First-principles data

PNbS4 (I-4) (+2% biaxial strain in the (001) plane) was studied in PBEsol, where its computed band gap Eg equals 0.00 eV.
CsPbSnI5 (cesium lead tin iodide) (Fmmm) was studied in PBE, where its computed Eg^dir equals 1.761 eV.
WSi2 (tungsten silicide) (Fm-3m) was studied in PBEsol, where its formation energy equals 0.48 eV per atom. Measurements on WSi2 (I4/mmm) find a formation enthalpy of -94.1 kJ/mol (298 K).
Within HSE06, an ultrathin sheet of NiBr2 (nickelous bromide) is found to have an ionization potential of 7.17 eV.
HfIn3N4 (hafnium indium nitride) (Pm-3m) was studied in GFN1-xTB (tight binding), where its modulus of rigidity (Hill average) equals 69.14 GPa, its Hill Young's modulus EH equals 173.8 GPa, its elastic constant C11 equals 252.1 GPa, its elastic constant C12 equals 52.86 GPa and its elastic constant C44 equals 53.94 GPa.
Within HSE06, ordered Cd0.5Zn0.5Se (P-4m2) is found to have a computed band gap Eg of 1.70 eV. Measurements on Cd0.5Zn0.5Se (alloy, F-43m) find a band gap of 2.1 eV (experimental value quoted from Adachi's 2009 compilation).
Within r2SCAN+D3(BJ), SiF4 (silicon(IV) fluoride) (I4/mmm) (under 2 GPa) is found to have a lattice parameter a of 3.542 angstrom, a mass density of 3.571 g cm⁻³, an avg. NN distance rNN of 1.660 angstrom and a Si-site bond length averaged over the 6 nearest neighbours of 1.709 angstrom. As measured, SiF4 (I-43m) at ambient pressure has a density of 2.18 g/cm³.
Within PBEsol, AlGa2P2Sb (P3m1) (remark: without LO-TO splitting) is found to have a maximum zone-center phonon frequency (no LO-TO splitting) of 397 1/cm.